Simulation summary

When GdYSi4 in I-4m2 is calculated with GGA-PBEsol, the lattice constant a is 3.952 Å, the lattice constant c is 14.42 Å, the density is 5.287 g/cm³, the mean distance to the nearest neighbour is 2.565 Å, the shortest distance from Y to its first shell of neighbours is 3.034 Å and the longest distance from Y to its first shell of neighbours is 3.119 Å.
When Na2SrSnO4 in P-6m2 (-0.8% [0001] uniaxial strain) is calculated with GGA-PBE, the lattice constant a is 4.045 Å, the lattice constant c is 9.296 Å, the density is 3.988 g/cm³, the mean distance to the nearest neighbour is 2.184 Å, the shortest distance from Sn to its first shell of neighbours is 1.951 Å and the longest distance from Sn to its first shell of neighbours is 1.951 Å.
We ran r²SCAN on TaNb2CN2 in P-6m2 and found that its lattice constant a is 2.982 Å, its lattice constant c is 8.612 Å, its density is 10.19 g/cm³ and its mean distance to the nearest neighbour is 2.223 Å.
Experiment gives In2O3 (R-3c) a = 5.478, c = 14.51 Å (rhombohedral) and a density of 7.3115 g/cm³ (α, corundum). When corundum-type In2O3 in R-3c is calculated with GGA-PBE, the lattice constant a is 5.581 Å, the lattice constant c is 14.77 Å, the density is 6.945 g/cm³, the mean distance to the nearest neighbour is 2.158 Å, the shortest distance from O to its first shell of neighbours is 2.158 Å and the longest distance from O to its first shell of neighbours is 2.289 Å.
Experimentally, HfNi5 (F-43m) has a = 6.69 Å (fcc). When AuBe5-type HfNi5 is calculated with GGA-PBEsol, the lattice constant a is 6.579 Å, the density is 11.01 g/cm³, the mean distance to the nearest neighbour is 2.448 Å, the shortest distance from Hf to its first shell of neighbours is 2.729 Å and the longest distance from Hf to its first shell of neighbours is 2.849 Å.
In experiments on AgAsSe2 (R-3m) at ambient pressure, a = 3.915, c = 20.376 Å (diffraction). We ran r²SCAN on AgAsSe2 in R-3m (at 1 GPa) and found that its lattice constant a is 3.878 Å, its lattice constant c is 19.48 Å, its density is 6.691 g/cm³, its mean distance to the nearest neighbour is 2.742 Å, its shortest distance from As to its first shell of neighbours is 2.719 Å and its longest distance from As to its first shell of neighbours is 2.719 Å.
As measured, MoTe2 (1T' monoclinic, P21/m) has a = 6.32, b = 3.469, c = 13.86 Å (single crystal, 300 K, single-crystal X-ray diffraction, on the paper's own axes). As measured, unstrained MoTe2 (β, monoclinic, P21/m) has a density of 7.67 g/cm³. We ran PBE+D3(BJ) on MoTe2 (molybdenum(IV) telluride) in P2_1/m (biaxially strained by +2% in the (001) plane) and found that its lattice constant a is 6.462 Å, its lattice constant b is 3.539 Å, its lattice constant c is 13.02 Å, its density is 7.852 g/cm³, its mean distance to the nearest neighbour is 2.733 Å and its shortest distance from Te to its first shell of neighbours is 2.698 Å.
We ran PBE+D3(BJ) on MoVS2Se2 in P3m1 (biaxially strained by -1.5% in the (0001) plane) and found that its lattice constant a is 3.166 Å, its lattice constant c is 12.21 Å, its density is 5.779 g/cm³, its mean distance to the nearest neighbour is 2.405 Å, its shortest distance from S to its first shell of neighbours is 2.326 Å and its longest distance from S to its first shell of neighbours is 2.392 Å.
When GaBAs2 in R3m (P = 6 GPa) is calculated with GGA-PBE, the lattice constant a is 3.650 Å, the lattice constant c is 18.36 Å, the density is 5.417 g/cm³, the mean distance to the nearest neighbour is 2.160 Å, the shortest distance from B to its first shell of neighbours is 2.050 Å and the longest distance from B to its first shell of neighbours is 2.197 Å.
As measured, unstrained CuInS2 (chalcopyrite, I-42d) has a = 5.52 Å (300 K) and a density of 4.75 g/cm³. We ran GGA-PBEsol on roquesite (copper indium disulfide) (+0.75% [110] uniaxial strain) and found that its lattice constant a is 5.509 Å, its lattice constant c is 11.00 Å, its density is 4.825 g/cm³, its mean distance to the nearest neighbour is 2.339 Å, its shortest distance from In to its first shell of neighbours is 2.485 Å and its longest distance from In to its first shell of neighbours is 2.487 Å.
We ran GGA-PBE on ordered W0.5Mo0.5O3 in P4mm and found that its lattice constant a is 5.313 Å, its density is 5.382 g/cm³ and its mean distance to the nearest neighbour is 1.815 Å.
When MnRhNiSn in F-43m (biaxially strained by +1% in the (111) plane) is calculated with GGA-PBEsol, the lattice constant a is 6.138 Å, the density is 9.631 g/cm³, the mean distance to the nearest neighbour is 2.619 Å, the shortest distance from Ni to its first shell of neighbours is 2.610 Å, the longest distance from Ni to its first shell of neighbours is 2.674 Å and the strain normal to the (111) plane is -0.742 %.
When unstrained RbAu3Se2 (P-3m1) is measured, a = 6.112, c = 5.224 Å (diffraction). We ran GGA-PBE on RbAu3Se2 in P-3m1 (-0.75% [0001] uniaxial strain) and found that its lattice constant a is 6.298 Å, its lattice constant c is 5.593 Å, its density is 7.211 g/cm³, its mean distance to the nearest neighbour is 2.695 Å, its shortest distance from Se to its first shell of neighbours is 2.473 Å and its longest distance from Se to its first shell of neighbours is 2.473 Å.
We ran GGA-PBE on Ge3SSeTe in P3m1 (-1.5% biaxial strain in the (11-20) plane) and found that its lattice constant a is 3.972 Å, its lattice constant c is 10.26 Å, its density is 5.347 g/cm³, its mean distance to the nearest neighbour is 2.672 Å, its shortest distance from Se to its first shell of neighbours is 2.661 Å and its strain normal to the (11-20) plane is 0.713 %.
We ran GGA-PBEsol on B5P3As2 in R3m (+3% [0001] uniaxial strain) and found that its lattice constant a is 3.262 Å, its lattice constant c is 41.27 Å, its density is 3.889 g/cm³, its mean distance to the nearest neighbour is 1.999 Å, its shortest distance from P to its first shell of neighbours is 1.984 Å and its longest distance from P to its first shell of neighbours is 2.006 Å.
We ran rVV10 on TiMoTe4 in P-6m2 (+2.4% biaxial strain in the (0001) plane) and found that its lattice constant a is 3.788 Å, its lattice constant c is 13.75 Å, its density is 6.361 g/cm³, its mean distance to the nearest neighbour is 2.816 Å, its shortest distance from Te to its first shell of neighbours is 2.809 Å and its longest distance from Te to its first shell of neighbours is 2.823 Å.